Q: What does PET-OMat-S (machine-learned potential) give for monoclinic NiFe (C2/m) (+0.8% uniaxial strain parallel to [001])?
A: The atomic volume is 11.3 Å³/atom.
In experiments on unstrained NiFe (P4/mmm), the volume is 11.49 Å³/atom (diffraction).

Task: estimate the PBEsol+SOC result for CuPt-type In₀.₅Al₀.₅P (remark: doubtful: it includes the strain energy of another functional's geometry).
Answer: energy relative to the P3m1 ordering with 17% unlike pairs -3.898 meV per atom

Task: estimate the MACE-MPA-0 (machine-learned potential) result for cubic Hg₃Sb₂P₄ (P-43m).
Answer: G_Hill 9.14 GPa, Hill Young's modulus EH 25.73 GPa, elastic constant C11 61.22 GPa, elastic constant C12 39.08 GPa, elastic constant C44 8.04 GPa and VRH Poisson's ratio 0.408

Task: estimate the DFT (PBE) result for trigonal Al₃PAs₂ (P3m1).
Answer: directionally averaged hole effective mass (harmonic mean) 0.265 m_0

Q: What does DFT (PBEsol) give for SiO2 (I-4m2) (-1.5% biaxial strain in the (100) plane)?
A: The c-axis length is 11.99 Å, the volumetric mass density is 1.601 g cm⁻³, the ⟨dNN⟩ is 1.617 Å, the shortest center-to-vertex distance in the Si coordination polyhedron is 1.611 Å, the maximum first-shell bond length around silicon is 1.633 Å and the εzz (z normal to the (100) plane) is 1.213 %.
Experiment gives unstrained SiO2 (hexagonal) a density of 2650 kg/m³ (298 K).

Task: estimate the optB88-vdW result for rhombohedral SbGaSe₂Te (R3m) (remark: doubtful: it includes the strain energy of another functional's geometry).
Answer: enthalpy of formation -0.22 eV/atom

Q: What does PET-MAD-S 1.6 (machine-learned potential) give for hexagonal BaW₆O₁₈ (P6mm) (ε_biax = -1.5% in the (0001) plane)?
A: The atomic volume is 14.0 Å³/atom.

Task: estimate the DFT (PBE) result for orthorhombic CoNiSi₂ (Pmm2) (applied [001]–[010] shear of +4.5%).
Answer: ⟨dNN⟩ 2.343 Å, shortest center-to-vertex distance in the Ni coordination polyhedron 2.345 Å and maximum first-shell bond length around nickel 2.387 Å